First-principles data

According to DFT (PBEsol), EuCdZnP2 (P3m1) has a net magnetization of 1.4 μB per atom.
At the r2SCAN meta-GGA level, Ni$_2$Bi$_2$Cs$_2$O$_7$ (P$\bar{3}$m1) shows a net magnetization of 0.0 μB per atom.
According to r2SCAN meta-GGA, VHfO$_4$ (P$\bar{4}$m2) has a net magnetization of 0.2 μB per atom.
According to SCAN, Pt$_3$Fe$_5$ (Im$\bar{3}$m) (in the unit cell of Fe$_5$Ni$_3$) has a net magnetization of 2.0 μB per atom.
According to DFT-LDA, Co2PdPtCu4 (P4mm) has a net magnetization of 0.5 μB per atom.
According to vdW-DF-cx, Fe$_2$SrP$_4$O$_{14}$ (P$\bar{1}$) ((001) plane strained biaxially by +3%, remaining dimensions unchanged) (remark: not the ground state) has a net magnetization of 0.5 μB per atom.
At the r2SCAN meta-GGA level, Ni$_3$Pt$_3$CoFe (P$\bar{4}$m2) shows a net magnetization of 1.1 μB per atom.
According to DFT (PBE), Al$_5$Cu$_3$NiFe (Cm) has a net magnetization of 0.0 μB per atom.
According to HSEsol, Mn$_2$Ga$_2$Ca$_4$O$_{11}$ (P4/mmm) (remark: not the ground state) has a net magnetization of 0.3 μB per atom.
According to DFT (PBEsol), VTiO$_4$ (P2$_1$/c) (biaxially strained by -1.5% in the (001) plane) has a net magnetization of 0.2 μB per atom.
At the LAK level, VMn$_2$BiO$_7$ (Cm) ((001) plane strained biaxially by +2%, remaining dimensions unchanged) shows a net magnetization of 0.7 μB per atom.
At the DFT (PBEsol) level, Co$_3$RuSi$_4$ (R3) (biaxially strained by -1% in the (0001) plane) shows a net magnetization of 0.1 μB per atom.
According to r2SCAN meta-GGA, cubic perovskite barium ruthenium trioxide (Pm$\bar{3}$m) (uniaxial strain ε = +2% along [111]) (remark: doubtful) has a net magnetization of 0.5 μB per atom. Experiment gives unstrained BaRuO3 (3C cubic perovskite, Pm-3m) a saturation moment per atom of 0.16 μB.
According to r2SCAN meta-GGA, AlZr$_2$Ti (R$\bar{3}$m) has a net magnetization of 0.0 μB per atom.
At the DFT (PBE) level, L12 PtNi3 (Pm-3m) (on the lattice of PtCu3) shows a net magnetization of 0.6 μB per atom. Experiment gives unstrained PtNi3 (Cu3Au type, Pm-3m) a saturation moment per atom of 0.415 μB (0 K, ordered state).
At the DFT (PBE) level, Al$_2$TiRu (Fm$\bar{3}$m) shows a net magnetization of 0.1 μB per atom.
At the r2SCAN meta-GGA level, PtCoLiO$_4$ (Imma) shows a net magnetization of 0.0 μB per atom.
According to PW91, TiV$_2$HfO$_8$ (Cmm2) has a net magnetization of 0.2 μB per atom.
According to r2SCAN meta-GGA, Ba2Mn3F10 (C2/m) has a net magnetization of 0.0 μB per atom.
According to DFT (PBE), Y3NiB4 (Immm) has a net magnetization of 0.0 μB per atom.
At the r2SCAN meta-GGA level, P$_2$V$_2$O$_7$ (P2$_1$/c) shows a net magnetization of 0.0 μB per atom.
According to r2SCAN meta-GGA, SmAgGa3 (No. 119) has a net magnetization of 1.2 μB per atom.
At the PBE+U level, CoGdB$_4$ (Pbam) shows a net magnetization of 1.2 μB per atom.
According to PBE+D3(BJ), ZrVS$_4$ (P2/m) has a net magnetization of 0.2 μB per atom.
According to DFT (PBEsol), orthorhombic lithium copper vanadate ((010) plane strained biaxially by -4.5%, remaining dimensions unchanged) has a net magnetization of 0.1 μB per atom. Measurements on unstrained LiCuVO4 (Imma) find a saturation moment per atom of 0.1643 μB (single crystal, in a saturating field, along c, 1.3 K, pulsed-field magnetisation).
At the DFT (PBEsol) level, Ru$_2$CeSi$_2$ (I4/mmm) (biaxially strained by -1% in the (100) plane) shows a net magnetization of 0.0 μB per atom.
At the DFT (PBE) level, Ga$_{12}$Mn$_{16}$Y (I$\bar{4}$3m) shows a net magnetization of 1.7 μB per atom.
At the DFT-LDA level, Sn$_3$VS$_8$ (P2/m) (uniaxial strain ε = -1.5% along [100]) shows a net magnetization of 0.1 μB per atom.
According to r2SCAN meta-GGA, VNiS$_4$ (P$\bar{6}$m2) has a net magnetization of 0.1 μB per atom.
According to DFT (PBE), distrontium iridium tetroxide (I4/mmm) (in the unit cell of Sr$_2$HfO$_4$) has a net magnetization of 0.1 μB per atom. In the lab, unstrained Sr2IrO4 (I41/acd) shows a saturation moment per atom of 0.0071 μB (polycrystal, 5 K, weak ferromagnet, moment at 70 kOe, vibrating sample magnetometer).
According to DFT (PBEsol), CsCl-type ZrCu (biaxially strained by -1.5% in the (111) plane) has a net magnetization of 0.1 μB per atom.
At the DFT-LDA level, FeCaH$_3$ (Pm$\bar{3}$m) shows a net magnetization of 0.2 μB per atom.